Simulation summary

| formula | space group | system | theory | remark | result | experiment |
|---|---|---|---|---|---|---|
| YSO | Cmce, orthorhombic | neutral sulfur-site vacancy (VS), 36-atom supercell | RS-DDH | - | theoretical widest gap near the Fermi level 3.071 eV; theoretical gap between filled and empty levels 3.071 eV | - |
| Zn₃HgSTe₃ | Amm2, orthorhombic | - | HSE06 | - | theoretical widest gap near the Fermi level 0.967 eV; theoretical gap between filled and empty levels 0.967 eV | - |
| SnPb₃S₃Se | R3m, rhombohedral | (112̄0) face, 6.3 Å thin film | LDA | doubtful: the cell's symmetry or starting geometry may have kept it from a lower structure | theoretical smallest direct gap 0.767 eV | - |
| Zn₆AuPd₂ | P6̄2m, hexagonal | neutral palladium-site vacancy (VPd), 27-atom cell, chemical potentials of the pure elements | r2SCAN | - | formation energy 1.68 eV | - |
| TiZr₂HfSi₈ | Amm2, orthorhombic | tantalum on the zirconium site (TaZr), 1-in-8 replacement | TM | - | density of states within about 0.4 eV of the Fermi level 0.308 states/eV per atom | - |
| Ga₂NAs | Pmc2₁, orthorhombic | neutral gallium-site vacancy (VGa) (site 1 of 2), 32-atom supercell | HSE06 | - | density of states within about 0.4 eV of the Fermi level 0.092 states/eV per atom | - |
| ordered Sn₀.₄₃₇₅Si₀.₀₆₂₅Ge₀.₅ | Cm, monoclinic | neutral germanium-site vacancy (VGe) (site 5 of 8), 48-atom cell, chemical potentials of the pure elements | HSE06 | doubtful: it includes the strain energy of another functional's geometry | formation energy 0.78 eV | - |
| BiIn | P4/nmm, tetragonal | hafnium on the indium site (HfIn), 1-in-16 replacement | optB88-vdW | doubtful: it includes the strain energy of another functional's geometry | substitution energy 0.63 eV | - |
| ZrSc₃ | P6̄m2, hexagonal | (112̄0) face, 4.9 Å thin film | HSE06 | - | density of states within about 0.2 eV of the Fermi level 0.736 states/eV per atom | - |
| MnBeTe2 | Cm | - | HSE06 | not the ground state | elastic Debye temperature 237.1 K | - |
| TiZrBa₂O₆ | P4mm, tetragonal | bismuth on the zirconium site (BiZr), 1-in-4 replacement | vdW-DF | doubtful | theoretical widest gap near the Fermi level 1.450 eV | undoped TiZrBa2O6 (alloy, Pm-3m): band gap = 3.3 eV (diffuse reflectance) |
| PtSrAs₂ | Cmcm, orthorhombic | - | PBEsol | - | density of states within about 0.4 eV of the Fermi level 0.333 states/eV per atom | - |